[HISS] cubic RbTaF₆ (Fm3̄m): calculated band gap = 9.90 eV
[r²SCAN] orthorhombic TaMoAu (Cmmm): calculated band gap = 0.00 eV
[HSE] trigonal Be₈SeO₇ (P3m1): calculated band gap = 5.77 eV
[TM] monoclinic BiO₂ (C2/c), ε_[001] = +3%, uniaxial: calculated band gap = 1.32 eV [experimental value: unstrained BiO2 (monoclinic, C2/c): optical gap = 2.0 eV (powder, UV-Vis diffuse reflectance)]
[PBE0] tetragonal SnGe₂SiTe₈ (P4̄): calculated band gap = 1.86 eV
[HSE12s+SOC] monoclinic Ta₆O (C2/m), +2.4% equibiaxial strain in (001): calculated band gap = 0.00 eV
[GGA-PBEsol] trigonal In₂GaN₃ (P3̄m1): calculated band gap = 0.43 eV
[WC] Ca2In3GaTe8 (Pm): calculated band gap = 0.71 eV
[HISS] orthorhombic Mo₂CoB₂ (Immm), +0.5% equibiaxial strain in (001): calculated band gap = 0.00 eV
[r²SCAN] Ga5PAs4 (I-4m2), +0.8% biaxial strain in the (001) plane: calculated band gap = 1.09 eV [experimental value: unstrained GaP0.2As0.8 (alloy, F-43m): band gap = 1.65 eV (300 K, direct, electroreflectance)]
[DFT-LDA] GeO2 (Pna21), -1% uniaxial strain along [100]: calculated band gap = 3.93 eV [experimental value: unstrained GeO2 (rutile, P42/mnm): band gap = 4.68 eV (10 K, optical absorption)]
[HSE] rhombohedral AgAlSe₂ (R3̄m): calculated band gap = 1.80 eV [experimental value: AgAlSe2 (I-42d): band gap = 2.55 eV]